DFT results

Crystal & Space group & System & Functional & Remark & Result & lab value \\
\hline
ZrCdF$_{6}$ & #225 & neutral zirconium vacancy defect, simulation box of 32 atoms & r2SCAN & - & mean outward NN displacement Δr around the defect 0.205 Å; maximum atomic displacement in the host lattice 0.205 Å & - \\
LiYS2 & I41/amd & - & PBEsol & - & G$_{VRH}$ 38.61 GPa; isotropic Young's modulus in the Voigt–Reuss–Hill (VRH) scheme 95.20 GPa; second-order elastic constant C$_{11}$ 166.3 GPa; second-order elastic constant C$_{12}$ 31.28 GPa; second-order elastic constant C$_{13}$ 25.72 GPa; second-order elastic constant C$_{33}$ 75.08 GPa & - \\
Nb2MnSi2 & P4/mbm & - & MACE-MPA-0 (machine-learned potential) & not the ground state & second-order elastic constant C$_{44}$ 156.3 GPa; Poisson's ratio ν$_{H}$ in the Hill approximation 0.240; longitudinal wave speed c$_{L}$ in a polycrystal 6.163 km s⁻¹; transverse sound velocity v$_{t}$ of the polycrystalline aggregate 3.603 km s⁻¹; elastic Debye temperature θ$_{D}$ 485.4 K & - \\
Al$_{2}$Ga$_{4}$Ag$_{2}$Mg$_{3}$ & #164 & - & HSE06 & - & electronic density of states near the Fermi level (within about 0.4 eV) 0.228 states/eV per atom & - \\
GaIn$_{4}$P$_{3}$Sb$_{2}$ & #22 & tin-for-antimony substitution, site fraction 1/6 & r2SCAN+SOC & doubtful: it includes the strain energy of another functional's geometry & substitutional energy 0.9 eV & - \\
CuAu$_{2}$Ta & - & (110)-oriented film, around 8 angstroms thick, outermost gold swapped out for silver & PBEsol & - & theoretical E$_{g}$ 0.0 eV & - \\
Ba5Ta4O15 & P-3m1 & Si substituting for O (site 3 of 3), 1 in 15 & HSE06 & doubtful: the moment doesn't fit the electron count, so bands are partly filled on this k-mesh & theoretical largest E$_{g}$ near the Fermi energy 1.121 eV; theoretical electronic gap between occupied and empty levels 0.000 eV; net μ$_{spin}$ per cell 1 μB; maximum local spin moment 0.255 μB & undoped Ba5Ta4O15 (P-3m1): band gap 4.5 eV (powder, diffuse reflectance) \\
NbTi$_{2}$Si$_{2}$ & #127 & manganese-for-titanium substitution, site fraction 1/12 & PBEsol & - & substitutional energy 1.7 eV & - \\